Calculated properties

Within MEAM (force field), Co5Pd3 (Pm) is found to have a volume per atom of 12.6 A^3/atom.

Within PBEsol, TaSbO5 (I4mm, tetragonal) is found to have a wavenumber of the lowest-lying optical phonon at the Brillouin zone centre (negative if imaginary) of -149.6 cm^-1, a one-third of the trace of the high-frequency dielectric tensor of 3.559 and a polarization-averaged long-wavelength refractive index of 1.887.

Within r²SCAN, Ti6BSi2 (P-62m, hexagonal) is found to have a volume per atom of 14.6 A^3/atom. Experimentally, Ti6BSi2 (P-62m) has a volume of 14.86 Å³/atom (diffraction).

HgHF (F-43m) was studied in PBE+rVV10L, where its wavenumber of the lowest-lying optical phonon at the Brillouin zone centre (negative if imaginary) equals -317.3 cm^-1.

Within PBE, TiTaSiGe (Pmmm) (-1% uniaxial strain along [100]) is found to have a volume per atom of 15.9 A^3/atom.

Within LDA, Hg3S2Te (P3m1, trigonal) is found to have a Voigt–Reuss–Hill shear modulus of 13.73 GPa, a Young's modulus (Voigt–Reuss–Hill average) of 38.69 GPa, a C33 of 94.12 GPa, a C44 of 9.76 GPa, a S-wave velocity of the polycrystalline material of 1.293 km/s and a θ_D from elastic constants of 145.9 K.

Within PBEsol, ZrCe2S6 (P-3m1, trigonal) is found to have a volume per atom of 21.5 A^3/atom.

HfZrO4 (P-4m2) (+1.6% biaxial strain in the (001) plane) was studied in LDA, where its CBM effective mass equals 0.80 mₑ.

Zn2SSe (P3m1) was studied in PBE+D3, where its CBM effective mass equals 0.13 mₑ.

10H-SiC (P3m1, trigonal) ((0001)-plane biaxial strain: +3.6%, cell clamped out of plane) was studied in PBEsol, where its calculated energy gap equals 1.72 eV. When unstrained SiC (2H, P63mc) is measured, the band gap is 3.3 eV (indirect).

GeSi2N4 (Cc, monoclinic) was studied in GFN1-xTB (tight binding), where its calculated minimum direct energy gap equals 3.680 eV.

WTa7C6Si2 (Cm, monoclinic) (uniaxially strained by -0.8% along [001]) was studied in PBE, where its maximum distance from Si to its first-shell neighbors equals 2.601 angstrom and its average transverse strain equals 0.277 %.

NbVN2 (P3m1, trigonal) was studied in CHGNet 0.3.0 (machine-learned potential) (remark: doubtful: it relaxed to a cell whose proportions differ from the given one's by over 8%), where its volume per atom equals 12.1 A^3/atom.

NbTaNa2O6 (P4/m, tetragonal) ((001) biaxial strain, ε = +2%) was studied in PET-OMAD-S (machine-learned potential), where its volume per atom equals 12.3 A^3/atom.

Within SevenNet-l3i5 (machine-learned potential), Sn2GeSi3N8 (Pm, monoclinic) is found to have a volume per atom of 12.9 A^3/atom.

W2GeSi3 (Cm, monoclinic) was studied in PET-MAD-S 1.6 (machine-learned potential), where its volume per atom equals 13.8 A^3/atom.

SnSSe (R3m) was studied in PBEsol, where its volume per atom equals 24.8 A^3/atom.

GaAlCu2O4 (P-3m1, trigonal) ((0001) biaxial strain, ε = -3%) was studied in WC (remark: doubtful), where its orientationally averaged effective hole mass (harmonic average) equals 1.839 mₑ.

Within PBEsol, CuGaCr2Se6 (R3) (+1% uniaxial strain along [0001], other dimensions held) is found to have a DOS within ~0.2 eV of E_F of 0.336 states/eV per atom, a spin polarization ratio near the Fermi energy of 54.95 %, a maximum local spin moment of 2.536 μB, a strain energy per atom of 0.220 meV/atom and a uniaxial stress σ (positive in tension) of 0.435 GPa.

Within BLYP, V3AlO6 (R3, rhombohedral) is found to have a total magnetic moment per atom of 0.60 μB/atom.

Within PBE, Cd5S2SeTe2 (I-4m2, tetragonal) (uniaxially strained by +1.2% along [001]) is found to have a strain energy per atom of 0.317 meV/atom and a uniaxial stress σ (positive in tension) of 0.286 GPa.

Within r²SCAN, an isolated sheet of GaIn3Se3S is found to have a calculated energy gap of 2.00 eV.

Fe2SiP (Pmc2_1, orthorhombic) (AFM, alternating (001) planes) was studied in PBE, where its a-axis lattice constant equals 2.935 angstrom, its b-axis length equals 5.905 angstrom, its lattice parameter c equals 5.297 angstrom, its ρ equals 6.178 g cm⁻³ and its average nearest-neighbor distance equals 2.261 angstrom.

Mg3SbH3 (Pm-3m, cubic) was studied in PET-OMat-S (machine-learned potential), where its Voigt–Reuss–Hill shear modulus equals 25.45 GPa, its Young's modulus (Voigt–Reuss–Hill average) equals 63.20 GPa, its C11 equals 83.35 GPa, its C12 equals 19.49 GPa and its C44 equals 21.85 GPa.